Computed values

* orthorhombic CaBiO2I in Cmcm: DFT-PBE magnetic moment 0.00 μB/atom
* orthorhombic ScMg4Au3 in Pbam: DFT-r2SCAN formation energy -0.57 eV/atom
* monoclinic CaVF5 in C2/c, element: V: r2SCAN+U+V mean U by linear response in r2SCAN 5.53 eV, mean V to the ligands by linear response in r2SCAN 2.26 eV
* tetragonal Tl2AgAsS4 in I-42m: DFT-r2SCAN electronic permittivity by r2SCAN 7.42
* tetragonal Cs2MnO2 in I4/mmm: DFT-HSE06 calculated band gap 2.09 eV
* orthorhombic CsCuThSe3 in Cmcm: r2SCAN+rVV10 formation energy -1.56 eV/atom
* orthorhombic NaV2O5 in Pmmn: DFT-r2SCAN calculated least direct gap 0.54 eV [expt.: optical gap = 0.9 eV (single crystal, 300 K, ellipsometry)]
* hexagonal La3ZrSb5 in P63/mcm: DFT (LDA) density 7.69 g/cm³, states at Fermi level 0.36 per eV per atom
* KRh2Te2 in I4/mmm, no spin: r2SCAN+rVV10 bulk modulus 49 GPa
* cubic ReP2O7 in Pa-3: DFT-r2SCAN density 4.32 g/cm³, energy above competing phases 42 meV/atom, cohesive energy 5.45 eV/atom
* orthorhombic Ac2ZrSeS4 in Pmc21: r2SCAN+rVV10 density 6.33 g/cm³, energy above competing phases 28 meV/atom, cohesive energy 5.85 eV/atom
* monoclinic Na2Ni2TiO5 in Pm: r2SCAN+U density 4.69 g/cm³, energy above competing phases 56 meV/atom
* rhombohedral NaCrF6 in R-3: DFT-r2SCAN density 2.87 g/cm³, energy above competing phases -29 meV/atom, cohesive energy 3.86 eV/atom
* K2FeIO6 in R-3m: DFT-r2SCAN calculated least direct gap 1.42 eV
* orthorhombic Na6MgSeS3 in Cmc21: DFT-r2SCAN magnetic moment 0.00 μB/atom
* NaAgO2 in C2/m: DFT-r2SCAN density 5.24 g/cm³, energy above competing phases 23 meV/atom, cohesive energy 3.20 eV/atom
* FeAsO4 in Cmcm: r2SCAN+U density 4.62 g/cm³ [expt.: FeAsO4 (monoclinic, P21/c): density = 4.32 g/cm³ (single crystal, specific gravity)]
* orthorhombic FeSi2: DFT-r2SCAN density 5.08 g/cm³, energy above competing phases -100 meV/atom, cohesive energy 4.95 eV/atom [expt.: density = 4.94 g/cm³ (298 K, X-ray density)]
* orthorhombic Rb2Pd3Se4 in Fddd: r2SCAN+rVV10 shear modulus 11 GPa, Young's modulus 29 GPa
* BaCu2O3 in Fddd: DFT-r2SCAN volume 14.4 Å³/atom
* monoclinic TiS3 in P21/m: DFT-HSE06 calculated band gap 1.09 eV [expt.: band gap = 1.3 eV]
* tetragonal Rb2AgFeCl6 in I4/m: r2SCAN+rVV10 volume 25.4 Å³/atom
* orthorhombic Nb3Co6Ga2Si in Immm: DFT-r2SCAN largest atomic moment 1.27 μB, magnetisation 0.53 T, size of the spin polarisation at Fermi level 100 %, lead of parallel spins over the best other order 132 meV per magnetic atom
* KBrF in I4/mmm: r2SCAN+rVV10 magnetic moment 0.00 μB/atom
* CaCu2SiS4 in Pc: DFT-r2SCAN magnetic moment 0.00 μB/atom
* NaCuTe in P4/nmm: DFT-HSE06 magnetic moment 0.00 μB/atom
* Li3TaS4 in P-43m: r2SCAN+rVV10 volume 27.0 Å³/atom
* rhombohedral Rh3Be4 in R-3: DFT-r2SCAN magnetic moment 0.00 μB/atom
* triclinic Mn2Ge5O12 in P-1: r2SCAN+U+rVV10 largest atomic moment 4.21 μB, magnetisation 0.00 T, lead of parallel spins over the best other order -1 meV per magnetic atom
* orthorhombic ordered Cs0.75K0.25Sn in Cmcm: DFT-r2SCAN volume 51.5 Å³/atom
* trigonal LiCdVF6 in P-31c: r2SCAN+rVV10 density 4.41 g/cm³, energy above competing phases 7 meV/atom, cohesive energy 4.49 eV/atom
* triclinic Li9Fe5O14 in P-1: r2SCAN+U formation energy -1.85 eV/atom